[PET-MAD-S 1.6 (machine-learned potential)] NaClF (No. 139), +1.6% biaxial strain parallel to (110): energy relative to the unstrained cell = 1.552 meV/atom, mean in-plane stress, positive in tension = 0.865 GPa
[r2SCAN meta-GGA] Ti4CoAl3 (No. 8), +1% biaxial strain parallel to (001): computed band gap = 0.0 eV
[DFT (PBEsol)] Ag2HgSiO4 (No. 82): density of states within about 0.2 eV of the Fermi level = 0.088 states/eV per atom
[PET-OMat-S (machine-learned potential)] Hg6S5Te (No. 146) (remark: without LO-TO splitting): top optical phonon = 251 cm⁻¹
[PBEsol+D3(BJ)] C6HCl2N3O6 (No. 5), at p = 1.5 GPa: computed band gap = 2.5 eV
[DFT (PBEsol)] BaNb2O6 (No. 51), -1.6% biaxial strain parallel to (010): computed band gap = 1.9 eV [observed: unstrained BaNb2O6 (C2221): band gap = 3.77 eV (powder, diffuse reflectance)]
[rev-vdW-DF2] ReMoVSe5Te (No. 8), sheared by +5.4% between the [010] and [100] axes: energy relative to the unstrained cell = 5.103 meV/atom, shear stress = 1.422 GPa
[r2SCAN meta-GGA] Pd8Li (No. 139), at the lattice parameters of Pd8Cu: mean distance to the nearest neighbour = 2.706 Å, mean distance from the Li site to its 12 nearest neighbours = 2.716 Å
[PET-OMat-S (machine-learned potential)] Pt4PdFe7 (P-1): shear modulus (Hill average) = 57.87 GPa, Young's modulus (Hill average) = 154.6 GPa, Poisson's ratio (Hill average) = 0.336, longitudinal speed of sound in a polycrystal = 4.251 km/s, transverse speed of sound in a polycrystal = 2.114 km/s, elastic Debye temperature = 295.5 K
[r2SCAN meta-GGA] ZnTe (No. 62), at p = 2 GPa: computed band gap = 1.3 eV [observed: ZnTe (F-43m) at ambient pressure: band gap = 2.39 eV (2 K)]
[DFT-LDA] C6H16Cu2N2O12 (No. 2), at p = 1.5 GPa: computed smallest direct gap = 0.488 eV
[WC] HfMoSi (P-62m): computed band gap = 0.0 eV
[HSE06 hybrid DFT] Rb2LaInO4 (No. 10): computed band gap = 3.4 eV
[DFT-LDA] LN-type ZnTiO3, sheared by +2.25% between the [0001] and [1-100] axes: computed smallest direct gap = 2.894 eV [observed: unstrained ZnTiO3 (R-3): band gap = 3.06 eV]
[r2SCAN meta-GGA] AgAlSTe (P1), P1 order with 58% unlike pairs (remark: doubtful): hole mass (harmonic mean over directions) = 0.602 m_e
[r2SCAN meta-GGA] RbLaSe2 (No. 166), at the lattice parameters of RbLaS2: bulk modulus = 55 GPa